Compound & Space group & System & Method & Remark & Result & experiment \\
\hline
Mg$_{4}$KSb$_{3}$ & R$\bar{3}$m, no. 166 & (0001) plane strained biaxially by +3% & MACE-MPA-0+D3(BJ) (machine-learned potential) & - & lowest optical phonon at the zone centre (negative if imaginary) 47.08 cm⁻¹ & - \\
Ag$_{2}$GeTe$_{3}$ & Cmc2$_{1}$, no. 36 & - & DFT-PBEsol & without LO-TO splitting & highest zone-center phonon frequency 228 cm-1 & - \\
ordered AgTe$_{0.25}$S$_{1.75}$ & P1, no. 1 & (001) plane strained biaxially by +1.2% & DFT-r2SCAN & - & lattice constant a 6.577 Å; lattice constant b 6.676 Å; lattice constant c 7.848 Å; density 4.731 g/cm³; mean distance to the nearest neighbour 2.321 Å; shortest distance from Te to its first shell of neighbours 2.344 Å & - \\
cubic potassium hexahydridosilicate & Fm$\bar{3}$m, no. 225 & - & DFT-r2SCAN & without LO-TO splitting & highest zone-center phonon frequency 1816 cm-1 & highest zone-centre phonon = 1739 cm⁻¹ (powder, Raman) \\